Computed values

formula  symmetry  case  functional  remark  result  experiment
Sr2PdPtGe6  Amm2  -  r2SCAN  without LO-TO splitting  highest zone-center phonon 234 cm⁻¹  -
rhombohedral HgBe4S2Te3  R3m, #160  -  optB86b-vdW  doubtful: it includes the strain energy of another functional's geometry  formation energy -0.45 eV per atom  -
Sc2S3  R-3c  -  DD-r²SCANH  -  calculated band gap 2.78 eV  Sc2S3 (Fddd): band gap = 2.78 eV
Ru3CdSiGe  I4/mmm  -  PET-OMat-S (machine-learned potential)  -  elastic constant C44 50.38 GPa; Poisson's ratio (Hill average) 0.324; longitudinal speed of sound in a polycrystal 5.260 km/s; transverse speed of sound in a polycrystal 2.684 km/s; elastic Debye temperature 366.8 K  -
cubic SnS2  Fd-3m, #227  [001]–[110] shear strain: +3.6%  r2SCAN  -  mean distance to the nearest neighbour 2.572 Å; shortest distance from Sn to its first shell of neighbours 2.563 Å; longest distance from Sn to its first shell of neighbours 2.594 Å  -
rhombohedral CdMg2S2Se  R3m, #160  -  PET-OMAD-S (machine-learned potential)  -  formation energy -1.11 eV per atom  -
monoclinic InBiS  C2/m, #12  -  r²SCAN+rVV10  -  calculated band gap 0.74 eV  -
Cu3Rh2Pt  P3m1  -  vdW-DF-C09  -  density of states within about 0.2 eV of the Fermi level 1.193 states/eV per atom  -
tetragonal CuGa3P2S2  P-4m2, #115  -  PBEsol  -  volume 19.2 Å³ per atom  -
tetragonal EuAgTeF  P4/nmm, #129  -  PBEsol  -  formation energy -1.89 eV per atom  -
Ca3Cu2  P-3m1  -  PET-MAD-S 1.6 (machine-learned potential)  -  formation energy 0.03 eV per atom  -
tetragonal Ba2SrRuO6  I4/m, #87  (001) in-plane biaxial strain of -1%  PET-OMat-S (machine-learned potential)  not the ground state  energy relative to the unstrained cell 1.797 meV/atom; mean in-plane stress, positive in tension -1.838 GPa  -
Zr2TiTe6  R-3  -  mBEEF  doubtful: it includes the strain energy of another functional's geometry  formation energy -0.88 eV per atom  -
Au  Im-3m  -  r2SCAN  -  density of states within about 0.2 eV of the Fermi level 0.269 states/eV per atom; mean Fermi velocity 14.70 10⁵ m/s; Drude plasma energy (mean over directions) 9.425 eV; resistivity times mean free path, ρλ (mean over directions) 8.261 10⁻¹⁶ Ω m²  Au (Fm-3m): plasma energy = 9.03 eV
NiAuCu2  R3m  -  PBEsol  without LO-TO splitting  highest zone-center phonon 270 cm⁻¹  -
Ca3MgRh4N4  I-42m  -  MS-B86bl  -  volume 15.7 Å³ per atom  -
rhombohedral Zr2Hf3Ir  R-3m, #166  -  optB88-vdW  -  density of states within about 0.2 eV of the Fermi level 1.019 states/eV per atom  -
α-VIr  -  +1.2% axial strain in the [010] direction  HSE06  -  calculated band gap 0.00 eV  -
trigonal Ca2GeTe3  P-3m1, #164  -  mTASK  -  electron effective mass 0.38 electron masses  -
tetragonal TaGeP  P4/nmm, #129  -  WC  -  density of states within about 0.2 eV of the Fermi level 0.240 states/eV per atom  -
trigonal Hf2S3Te  P3m1, #156  -  OFR2  doubtful: it includes the strain energy of another functional's geometry  formation energy -1.51 eV per atom  -
trigonal SnTaAsO6  P312, #149  -  PBEsol  -  lowest optical phonon at the zone centre (negative if imaginary) -109.0 cm⁻¹  -
tetragonal GeS2  I-42d, #122  (001) in-plane biaxial strain of -1.5%  PET-OMat-S (machine-learned potential)  -  volume 25.2 Å³ per atom  unstrained GeS2 (I-42d): volume = 22.88 Å³/atom (diffraction)
hexagonal-diamond Ge  P63/mmc  -  SevenNet-l3i5 (machine-learned potential)  without LO-TO splitting  highest zone-center phonon 220 cm⁻¹  highest zone-centre phonon = 299 cm⁻¹ (4-layer polytype, powder, Raman)